compound; space group; case; lab value; method; remark; result
Al2NP; No. 156; -; -; DFT (LDA); without LO-TO splitting; highest-frequency Γ mode without LO–TO splitting 658 1/cm
NaSbO2; P4mm; -1% biaxial strain in the (110) plane; -; DFT-PBEsol; doubtful; average volume per atom 14.6 Å3/atom
ZnS; No. 194; -; ZnS (16-layer polytype, P63mc): volume 19.78 Å³/atom (diffraction); PET-MAD-S 1.6 (machine-learned potential); -; average volume per atom 16.4 Å3/atom
Gd2O3; Ia-3; -; volume 15.80 Å³/atom (293 K, diffraction); rigid-ion Morse (force field); -; average volume per atom 15.8 Å3/atom
MnB4; No. 71; spins alternating (001) planes; -; DFT (LDA); -; net magnetization 0.00 μB per atom
SnSi4Ge5; Cm; -3% uniaxial strain along [001]; -; GFN1-xTB (tight binding); -; "strain energy 7.661 meV per atom; uniaxial tensile stress (negative in compression) -3.397 GPa"
Co3PdMn2; No. 156; -; -; DFT-PBEsol; -; average volume per atom 11.2 Å3/atom
InBNSb; Pmm2; -; -; vdW-DF-C09; -; formation energy 0.17 eV/atom
Bi4Te3SSe2; No. 6; -1% uniaxial strain along [001]; -; r2SCAN+rVV10; -; theoretical smallest direct gap 0.816 eV
Hf2Ti2S4TeSe3; -; isolated sheet, -1.5% uniaxial strain along a shortest lattice vector; -; DFT-PBEsol; -; "strain energy 2.007 meV per atom; σ_2D (uniaxial, tensile positive) -1.113 N/m"
ordered Mg0.5Zn0.5O; No. 8; Cm order with 50% unlike pairs; -; MACE-MPA-0 (machine-learned potential); -; formation energy -2.17 eV/atom
YLaN2; No. 123; -; -; DFT-PBE; -; average volume per atom 17.0 Å3/atom
A-type Lu2O3; -; +0.75% biaxial strain in the (0001) plane; unstrained Lu2O3 (I213): volume 14.02 Å³/atom (diffraction); DFT-PBEsol; -; average volume per atom 12.7 Å3/atom
ordered Mo0.5W0.5Se2; No. 164; -; -; GFN1-xTB (tight binding); doubtful: it relaxed to a cell whose proportions differ from the given one's by over 8%; average volume per atom 19.3 Å3/atom
Al2PAs; R3m; +1.5% uniaxial strain along [0001]; -; PBE+D3(BJ); -; harmonic average of the effective mass of holes over crystal directions 0.272 mₑ
TiSnS4; No. 164; -; -; vdW-DF; -; "C33 21.59 GPa; C44 6.32 GPa"
LiPdGa2; Pm-3m; -; -; DFT (LDA); doubtful: it includes the strain energy of another functional's geometry; relative energy E_rel (reference: Fm-3m ordering) 77.11 meV per atom
V2N; No. 166; -; -; SCAN; -; "N(E) within ~0.2 eV of E_F 0.720 states/eV per atom; Fermi-surface average of v_F 3.246 10⁵ m/s"
Pt2S2SeTe; Pm; -; -; vdW-DF; doubtful: it includes the strain energy of another functional's geometry; formation energy -0.19 eV/atom
WTiO4; P-6m2; -; -; vdW-DF-C09; doubtful; N(E) within ~0.2 eV of E_F 0.135 states/eV per atom
ordered Sn0.125Si0.875C; No. 160; -1.5% uniaxial strain along [0001]; -; DFT-PBE; -; average volume per atom 11.1 Å3/atom
HfPtNi2Si4; No. 6; -; -; PET-OMat-S (machine-learned potential); -; "arithmetic mean of the Voigt and Reuss shear moduli 42.08 GPa; VRH-averaged elastic modulus E 115.4 GPa; Voigt-Reuss-Hill Poisson ratio ν_VRH 0.372; polycrystalline longitudinal elastic wave velocity v_l 4.923 km/s; polycrystalline shear wave velocity 2.224 km/s; θ_D^el 304.6 K"
ordered Sn0.375Si0.625; No. 215; -; -; DFT (LDA); doubtful; conduction-band effective mass 0.17 mₑ
LiRh3; No. 44; -1.6% biaxial strain in the (100) plane; -; PET-MAD-S 1.6 (machine-learned potential); -; "strain energy 6.997 meV per atom; ⟨σ_∥⟩ (tension positive) -5.353 GPa"